Crystal, Space group, measured, Theory, Volume [Å³/atom]
Rb3Nb2AsSe11, Cc, volume 29.12 Å³/atom (diffraction), r2SCAN0, 30.4
γ′-AlNi3, No. 221, -, rVV10, 11.5
Ba4B11O20F, No. 36, "volume 12.04 Å³/atom (296 K, diffraction)", DFT-r2SCAN, 12.2
Ni2MnGa, Fm-3m, -, vdW-DF3-opt2, 11.9
AuRbI3, No. 12, "volume 40.85 Å³/atom (295 K, diffraction)", revPBE+D3, 39.5
SnMnCo2, No. 225, volume 13.57 Å³/atom (diffraction), HSEsol, 13.9
tetragonal InTlTe2, -, volume 32.38 Å³/atom (diffraction), vdW-DF2, 38.9
OsGe2, C2/m, -, HSE06+D3, 15.0
ZnTm2BaO5, No. 62, volume 13.57 Å³/atom (diffraction), PBE+D3, 13.4
monoclinic W2YbKO8, -, -, DFT-PBEsol, 12.9
SnCdNa2S4, No. 5, -, r2SCAN+rVV10, 25.9
Sn2RbBr5, No. 140, -, B3LYP, 38.6
AlSb, No. 216, volume 28.86 Å³/atom (diffraction), "PET-OMat (a learned potential that was trained on PBE), at its own relaxed structure and not DFT's", 30.2
defect chalcopyrite HgIn2Te4, I-4, volume 33.81 Å³/atom (diffraction), DFT-r2SCAN, 36.3
β-CdTeO3, -, "volume 14.95 Å³/atom (293 K, diffraction)", DFT (LDA), 14.0
demicheleite-(Cl) (BiSCl), No. 62, volume 25.79 Å³/atom (diffraction), rVV10, 26.4